First-principles data

Cu2HfSi2 (I4/mmm, #139) by r2SCAN → volume 14.0 Å³/atom
PbMgLu (I4/mmm, #139) by r2SCAN+rVV10 → volume 24.8 Å³/atom
zinc-blende cadmium monosulfide (F-43m, #216) by HSE06 → volume 25.5 Å³/atom; vs measured: volume = 24.81 Å³/atom (diffraction)
SrSbO3 (P21/c) by r2SCAN → volume 14.3 Å³/atom
HfKS2 (R-3m, #166) by PBE → volume 22.3 Å³/atom
Cr3InO6 (R3, #146) by r2SCAN+U+rVV10 → volume 10.3 Å³/atom
AlHfOs2 (Fm-3m, #225) by r2SCAN → volume 15.4 Å³/atom
Ba3RuN3 (P63/m) by r2SCAN+rVV10 → volume 22.8 Å³/atom
PdZr3 (P4/mmm, #123) by PBE → volume 20.8 Å³/atom
PbGeS3 (Cc, #9) by r2SCAN → volume 27.8 Å³/atom
TiBeBa2O5 (Imm2, #44) by r2SCAN → volume 13.2 Å³/atom
Cs2CdBr4 (P21/m) by r2SCAN+rVV10 → volume 39.0 Å³/atom; vs measured: Cs2CdBr4 (Pnma): volume = 40.60 Å³/atom (diffraction)
beta-antimony(III) bromide by r2SCAN+D4 → volume 34.5 Å³/atom; vs measured: volume = 34.31 Å³/atom (diffraction)
ReNbO6 (R3, #146) by vdW-DF-cx → volume 13.3 Å³/atom
Ca2Sr2Na (P63/mmc, #194) by r2SCAN → volume 48.2 Å³/atom
SmPaP2 (R-3m) by r2SCAN → volume 23.2 Å³/atom
AgLi2Si (F-43m, #216) by r2SCAN+rVV10 → volume 14.2 Å³/atom
IrAl2Ge3 (I4cm) by PBEsol → volume 17.0 Å³/atom
SnTiO3 (R3m, #160) by r2SCAN+rVV10 → volume 12.5 Å³/atom
Y3SeI2 (R-3m, #166) by r2SCAN+rVV10 → volume 27.4 Å³/atom
Ti3B4Sb (P-6m2, #187) by r2SCAN → volume 11.1 Å³/atom
Zr2Hf6N (P-3m1, #164) by r2SCAN → volume 20.5 Å³/atom
CuRuZr2 (Fm-3m, #225) by r2SCAN → volume 17.4 Å³/atom
InRuSc2 (Fm-3m, #225) by PBE → volume 19.3 Å³/atom; vs measured: InRuSc2 (P4/mmm): volume = 19.23 Å³/atom (293 K, diffraction)